Computed values

Crystal & Symmetry & System & Functional & Remark & Result & observed \\
\hline
hexagonal SnRh$_3$CaGe & P$\bar{6}$m2, hexagonal & - & r2SCAN meta-GGA & without LO-TO splitting & top zone-centre optical mode 267 cm^-1 & - \\
orthorhombic PdRb$_2$F$_3$Cl & Amm2, orthorhombic & constrained to the K$_2$PdF$_3$Cl lattice & r2SCAN meta-GGA & - & minimum optical phonon frequency ω$_{min}$ at the Γ point (imaginary modes negative) 83.49 cm^-1; mean clamped-ion dielectric constant 2.657; long-wavelength refractive index n$_∞$ averaged over polarisation directions 1.630 & - \\
trigonal Ti$_2$VSiC$_4$ & P3m1, trigonal & - & PET-OMat-S (machine-learned potential) & - & G$_{VRH}$ 64.15 GPa; E$_{Hill}$ 171.5 GPa; elastic constant C$_{11}$ 278.1 GPa; elastic constant C$_{12}$ 128.0 GPa; elastic constant C$_{13}$ 134.1 GPa; elastic constant C$_{33}$ 229.7 GPa & - \\
monoclinic ordered Sr$_2$PCl$_{0.5}$Br$_{0.5}$ & P2/m, monoclinic & - & DFT (PBEsol) & - & volume per atom 29.9 Å3/atom & - \\
NbTi5C6 & P-3m1 & +3% uniaxial strain along [0001] & HISS & - & volume per atom 10.3 Å3/atom & - \\
rhombohedral SnCr$_2$FeO$_6$ & R3, rhombohedral & - & MACE-MPA-0 (machine-learned potential) & - & minimum optical phonon frequency ω$_{min}$ at the Γ point (imaginary modes negative) 129.2 cm^-1 & - \\
orthorhombic NiAgHf$_2$ & Amm2, orthorhombic & - & DFT-LDA & - & formation energy -0.16 eV atom⁻¹ & - \\
Rb2TaF4 & Fmmm & - & WC & doubtful: it includes the strain energy of another functional's geometry & formation energy -2.32 eV atom⁻¹ & - \\
tetragonal MnIrMg$_4$ & I422, tetragonal & - & r2SCAN meta-GGA & - & mean density of states in a window of roughly ±0.4 eV centred on E$_F$ 0.485 states/eV per atom; near-E$_F$ spin polarization -34.56 %; maximum zone-centre phonon frequency ω$_{max}$ of the modelled cell 293.5 cm^-1; largest on-site spin moment 4.025 μB & - \\
rock-salt GaN & - & uniaxial strain ∥ [001]: +1% & GFN1-xTB (tight binding) & - & strain energy per atom 0.645 meV per atom; stress along the uniaxial loading direction (positive for tension) 1.634 GPa & - \\
AlB2N3 & I-4m2 & +1% biaxial strain in the (001) plane & DFT-LDA & - & volume per atom 7.2 Å3/atom & - \\
HfZrRh2Sb2 & R3m & - & DFT-LDA & - & calculated energy band gap 1.20 eV & - \\
monoclinic Br$_2$ICl & C2/m, monoclinic & - & TPSSh & - & calculated E$_g$ (direct) 2.106 eV & - \\
wurtzite-derived Mg$_2$PN$_3$ & - & - & N12 & - & volume per atom 10.5 Å3/atom & volume = 10.87 Å³/atom (diffraction) \\
trigonal Bi$_2$SrS$_6$ & P$\bar{3}$1m, trigonal & - & mBEEF & - & calculated energy band gap 0.33 eV & - \\
triclinic GaHgBr$_4$ & P$\bar{1}$, triclinic & external pressure of 1.5 GPa & r2SCAN+D3(BJ) & - & largest Hg–ligand distance in the first coordination shell 2.643 Å; change in cell volume -8.617 % & - \\